Computed values

crystal, symmetry, case, expt., theory, remark, result
PbTiO3, Pm-3m, on the lattice of PbHfO3, -, GGA-PBE, doubtful, average electron effective mass 0.78 m₀
γ′-Ni₃Al, "Pm3̄m, #221", "uniaxial ε_[001] = +2.4%, ε⊥ = 0", unstrained Ni3Al (Pm-3m): saturation moment per atom 0.0563 μB (magnetization measurement), GGA-PBEsol, -, magnetic moment per atom 0.2 μ_B/atom
RbMnHfF₇, "Cmcm, #63", -, -, r2SCAN meta-GGA, -, largest single-site spin moment (m_max) 4.650 μ_B
Fe₉Co₅Ni₂, "P4/mmm, #123", -, -, MEAM (force field), -, lowest zone-center optical phonon frequency (negative if imaginary) 68.67 cm^-1
β-Sn₃N₄, -, -, -, DFT-LDA, doubtful: the gap is so narrow that the bands may be inverted, hole effective mass mh* harmonically averaged over directions 2.251 m₀
Ru₃CN₂, "Amm2, #38", -, -, r2SCAN meta-GGA, -, calculated band gap Eg 0.0 eV
Cd3Se2Te, Cmc21, +2% biaxial strain in the (010) plane, -, PBEsol+D3, -, "calculated direct gap Eg,dir 0.226 eV"
InGaAsP, Cm, -, -, PET-OMat-S (machine-learned potential), -, cell volume per atom 25 Å³/atom
Sn₆SSe₅, "C2/m, #12", -, -, HSEsol, "doubtful: the step to a band edge, which was taken from another method's bands, may not hold here", calculated band gap Eg 0.0 eV
TiMoAl₆, "P4/mmm, #123", -2.4% isotropic strain within the (001) plane, -, PET-OMAD-S (machine-learned potential), -, ΔE vs. the undeformed cell 16.55 meV per atom; mean in-plane stress σ∥ (positive = tensile) -7.649 GPa
BaIn₂, "P4/nmm, #129", [110] axis strained uniaxially by -3%, -, PBE+D3, -, uniaxial stress (tension positive) -1.254 GPa
InAl₃O₆, "R3, #146", "R3 ordering, 50% unlike pairs", -, HSE06@PBE, -, calculated band gap Eg 5.2 eV
PbSi₄C₃Ge₂, "P3m1, #156", -, -, MACE-MPA-0 (machine-learned potential), -, G_VRH 31.08 GPa; Hill-averaged Young's modulus 81.75 GPa; single-crystal elastic constant C11 201.4 GPa; single-crystal elastic constant C12 72.23 GPa; single-crystal elastic constant C13 32.44 GPa; single-crystal elastic constant C33 77.15 GPa
Ta3S2, Aem2, -, -, RPBE, doubtful: it includes the strain energy of another functional's geometry, formation energy from the elements -0.7 eV atom⁻¹
CsLaMoO₅, "P4/nmm, #129", -, -, GGA-PBEsol, -, lowest zone-center optical phonon frequency (negative if imaginary) 34.49 cm^-1; direction-averaged optical dielectric constant 3.596; static refractive index n(0) averaged over directions 1.896; linear birefringence (e-ray index minus o-ray index) -0.120
Sn₆P₃I₂Cl, "C2/m, #12", at a pressure of 0.5 GPa, -, optB88-vdW, -, electronic density of states near the Fermi level (within about 0.4 eV) 0.125 states/eV per atom
K₂Sn₂Se₅, "C2/c, #15", +1% isotropic strain within the (010) plane, -, PBE0@PBE, -, calculated band gap Eg 2.2 eV
Au₃Cl₂Br, "Immm, #71", -, -, GGA-PBE, -, formation energy from the elements 0.1 eV atom⁻¹
CoNi₃Si₄, "Pm, #6", -, -, GGA-PBE, -, electronic density of states near the Fermi level (within about 0.2 eV) 0.294 states/eV per atom
In2AlP2Sb, Imm2, "+1.5% biaxial strain in the (100) plane, other dimensions held", -, GGA-PBEsol, -, lowest zone-center optical phonon frequency (negative if imaginary) 50.21 cm^-1
PbZn5Se6, P3m1, -, -, GGA-PBE, -, formation energy from the elements -0.6 eV atom⁻¹
In₃GaS₄, "I4̄2m, #121", -, -, r2SCAN meta-GGA, -, cell volume per atom 25 Å³/atom
Be2Si, Fm-3m, +1% biaxial strain in the (001) plane, -, SevenNet-l3i5 (machine-learned potential), -, ΔE vs. the undeformed cell 0.449 meV per atom; mean in-plane stress σ∥ (positive = tensile) 0.604 GPa
6H-SiC, "P6₃mc, #186", +2% isotropic strain within the (101̄0) plane, "unstrained SiC (6-layer polytype, P63mc): volume 10.36 Å³/atom (diffraction)", GGA-PBE, -, cell volume per atom 11 Å³/atom